Simulation summary

Task: estimate the PBEsol result for a Cd-on-Ag substitution in chalcopyrite AgGaS2 (dopant: Cd, 25%).
Answer: lattice constant a 5.684 Å and mean distance from the doped site to its 4 nearest neighbours 2.544 Å

Task: estimate the PBEsol result for rhombohedral Cr2Se3 (chromium selenide) (R-3).
Answer: lattice constant a 6.137 Å and lattice constant c 16.93 Å
Measurements on it find a = 6.25, c = 17.28 Å (diffraction).

Task: estimate the PBEsol result for a Zn-on-Mg substitution in perovskite KMgF3 (substituted fraction x = 1/7).
Answer: lattice constant a 3.995 Å, mean distance from the doped site to its 6 nearest neighbours 2.031 Å and change in volume per atom 0.787 %

Task: estimate the PBE result for C substituting for N (site 1 of 4) in Ga5AlN4P2 (Cm) (8.33% C).
Answer: lattice constant a 12.82 Å, lattice constant b 3.362 Å, lattice constant c 8.240 Å, mean distance from the doped site to its 4 nearest neighbours 2.013 Å and change in volume per atom -0.004 %

Q: What does r2SCAN give for an In-on-Cd substitution (site 1 of 2) in rhombohedral Cd2TiSnO6 (cadmium titanium tin oxide) (R3) (substituted fraction x = 1/8)?
A: The lattice constant a is 5.407 Å, the lattice constant c is 14.86 Å, the mean distance from the doped site to its 6 nearest neighbours is 2.229 Å and the change in volume per atom is 0.088 %.

Q: What does PBE+D3(BJ) give for MgZnCl4 (P2/m)?
A: The lattice constant a is 5.831 Å, the lattice constant b is 3.583 Å, the lattice constant c is 6.199 Å, the density is 2.968 g/cm³, the mean distance to the nearest neighbour is 2.479 Å and the β of the conventional cell is 90.14 °.

Task: estimate the r2SCAN result for C substituting for N (next to 3 Hf and 3 Zr) in HfZrN2 (C2/m) (25% C).
Answer: lattice constant a 10.77 Å, lattice constant b 3.238 Å, lattice constant c 5.627 Å, mean distance from the doped site to its 6 nearest neighbours 2.276 Å and change in volume per atom 2.072 %

Q: What does PBEsol give for rhombohedral ScAl3O6 (scandium aluminum oxide) (R3)?
A: The lattice constant a is 4.930 Å and the lattice constant c is 13.26 Å.

Task: estimate the PBEsol result for orthorhombic SnSiO4 (C2221).
Answer: lattice constant a 7.208 Å, lattice constant b 7.238 Å, lattice constant c 7.474 Å, density 3.591 g/cm³, mean distance to the nearest neighbour 1.688 Å and shortest distance between two atoms 1.636 Å

Task: estimate the PBEsol result for an isolated sheet of PbGeS3.
Answer: lattice constant a 6.827 Å, lattice constant b 10.31 Å and height between the outermost atoms 7.252 Å

Q: What does r2SCAN+D3(BJ) give for monoclinic HfZrS2Se2 (Pm)?
A: The lattice constant a is 6.027 Å, the lattice constant b is 3.710 Å and the lattice constant c is 6.412 Å.

Task: estimate the PBEsol result for tetragonal Ba3Hf2SnO9 (barium hafnium tin oxide) (P4/mmm).
Answer: lattice constant a 4.146 Å and lattice constant c 12.37 Å